HSE06 run on HgNa2S2 (I4/mmm) finished: mean atomic volume = 26.3 A^3/atom
HSE06 run on Ti2ZrVGe2 (P-4m2) finished: mean atomic volume = 16.7 A^3/atom
PBEsol run on TlCdPCl6 (P312) finished: mean atomic volume = 28.3 A^3/atom
r2SCAN run on RhMn3 (Pm-3m) finished: mean atomic volume = 11.3 A^3/atom
r2SCAN run on TiZrCa2N4 (P4mm) finished: mean atomic volume = 14.7 A^3/atom
PBEsol run on Hf2ZrNbN4 (P3m1) finished: mean atomic volume = 11.2 A^3/atom
r2SCAN+SOC run on NiAlGe (F-43m), +1.6% uniaxial strain along [110] finished: mean atomic volume = 14.7 A^3/atom
EAM (force field) run on FePd (Fddd) finished: mean atomic volume = 13.3 A^3/atom
r2SCAN run on Pt3Ir (P4/mmm) finished: mean atomic volume = 15.1 A^3/atom
HSE06 run on ZnSrP (C2/m) finished: mean atomic volume = 23.9 A^3/atom
LAK run on AuNiTaTi (P4mm) finished: mean atomic volume = 16.1 A^3/atom
LDA run on MgHgZn2S4 (R3m), +2.4% biaxial strain in the (0001) plane finished: mean atomic volume = 21.6 A^3/atom
r2SCAN run on silver selenate (Fddd) finished: mean atomic volume = 14.8 A^3/atom; vs measured: volume = 14.60 Å³/atom (diffraction)
PBEsol run on HfTaW2Mo4 (P4/mmm) finished: mean atomic volume = 16.1 A^3/atom
LDA run on B3N2P (I-4m2) finished: mean atomic volume = 7.5 A^3/atom
LAK run on SnTa (P2_13) finished: mean atomic volume = 20.7 A^3/atom
vdW-DF2 run on AlCoRhZr (F-43m) (remark: not the ground state) finished: mean atomic volume = 16.0 A^3/atom
MS-B86bl run on AuSr4 (P2/m) finished: mean atomic volume = 50.5 A^3/atom
r2SCAN run on Ga3InAu4Hf4 (P-43m), external pressure of 1 GPa finished: mean atomic volume = 20.5 A^3/atom
optB88-vdW run on Zn2Be2TeSe3 (Pm), (100) in-plane biaxial strain of -1% finished: mean atomic volume = 21.3 A^3/atom
PET-OMat-S (machine-learned potential) run on SrPbV2O8 (P-3) finished: mean atomic volume = 16.9 A^3/atom
PET-OMat-S (machine-learned potential) run on ZnW3 (Pm-3n) finished: mean atomic volume = 15.6 A^3/atom
SevenNet-0 (machine-learned potential) run on InGa2AlP4 (P-4m2), +1% biaxial strain in the (001) plane finished: mean atomic volume = 22.3 A^3/atom
r2SCAN+SOC run on orthorhombic lanthanum tantalate, (100) in-plane biaxial strain of +3% finished: mean atomic volume = 14.3 A^3/atom; vs measured: unstrained LaTaO4 (Cmc21): volume = 13.63 Å³/atom (diffraction)
PET-OMat-S (machine-learned potential) run on Zn2AuLaGe (I4mm) finished: mean atomic volume = 20.6 A^3/atom
r2SCAN+rVV10 run on SrRaSTe (R3m) finished: mean atomic volume = 36.2 A^3/atom
PBEsol run on tetragonal BaPbO3 (I4/mcm) finished: mean atomic volume = 15.6 A^3/atom; vs measured: BaPbO3 (C2/m): volume = 15.47 Å³/atom (diffraction)
Tersoff (force field) run on ordered Ge0.25Si0.75 (R-3), under uniaxial strain of -0.5% in the [0001] direction finished: mean atomic volume = 18.9 A^3/atom
r2SCAN+D3(BJ)-ATM run on Nb3WC4 (P-6m2) finished: mean atomic volume = 11.2 A^3/atom
PET-OMat-S (machine-learned potential) run on Ir4Ru2CrTi (P4/mmm) finished: mean atomic volume = 14.1 A^3/atom
PBEsol run on ZnBe3S2Se2 (R3m), (0001) in-plane biaxial strain of -1.5% finished: mean atomic volume = 16.4 A^3/atom
r2SCAN run on WHfSi2 (Imm2) finished: mean atomic volume = 16.1 A^3/atom